First-principles data

monoclinic SrMnFe3O7 (Cc, #9) by r2SCAN+U => average volume per atom 13 Å3/atom
hexagonal Be3NbN3 (P-6m2, #187) by r2SCAN meta-GGA => formation energy per atom -1.2 eV per atom
orthorhombic LaCo5H3 (Amm2, #38) by r2SCAN meta-GGA => maximum local magnetic moment 2.04 μ_B, magnetization 0.98 T, unsigned degree of spin polarisation at E_F 60 %, min(E_non-FM) − E_FM 44 meV per magnetic atom
orthorhombic Li3CaF5 (Cmcm, #63) by r2SCAN meta-GGA => formation energy per atom -3.5 eV per atom
Ca10O(PO4)6 (P-6) by G0W0 from r2SCAN, before the exciton => calculated G₀W₀ quasiparticle gap (excitonic effects neglected) 5.41 eV
orthorhombic ordered Cs0.75Li0.25Ge (Cmcm, #63) by r2SCAN meta-GGA => crystal density 3.81 g/cm^3, E_hull (compound itself excluded from the hull) 22 meV atom⁻¹, crystal binding energy relative to isolated atoms 2.71 eV per atom
tetragonal KFe2As2 (I4/mmm, #139) by r2SCAN meta-GGA => calculated energy gap 0.1 eV; vs expt.: band gap 0 eV (a metal, no gap)
CdNiO2 (R-3m), start: HSE06 by spin-polarised G0W0 from HSE06 (with PBE+U's spin-orbit coupling added) => HSE06+G0W0 band gap with spin-orbit coupling 2.35 eV, conduction band edge spin splitting (HSE06+G0W0 with SOC) 0.00 eV, offset of the lowest unoccupied d level above the conduction band edge from HSE06-based G₀W₀ including spin-orbit coupling 2.28 eV
cubic Mn3ZnC (Pm-3m, #221), double counting: fixed, kelvin: 600 by PBEsol+DMFT at 600 K with a fixed double counting, paramagnetic => DMFT-calculated electronic gap of the paramagnet 0.0 eV, largest long-time local moment (z component, paramagnetic DMFT) 2.7 μ_B, maximum DMFT instantaneous local moment √⟨m_z²⟩ 3.09 μ_B
Pb2VTcO6 (P4/mbm) by r2SCAN linear response => magnon band width W_mag (linear-response method) 268 meV, Weiss temperature from linear-response exchange parameters -878 K, spin-wave velocity (linear response) 77.4 km s⁻¹, linear-response MFA antiferromagnetic transition temperature T_N 1102 K
rhombohedral Li4Fe3RuO8 (R-3m, #166) by r2SCAN+U => maximum local magnetic moment 3.94 μ_B, magnetization 1.28 T, unsigned degree of spin polarisation at E_F 100 %, min(E_non-FM) − E_FM 10 meV per magnetic atom
tetragonal ordered Mg0.5Cd0.5S (I-42d, #122) by r2SCAN+rVV10 => formation energy per atom -1.2 eV per atom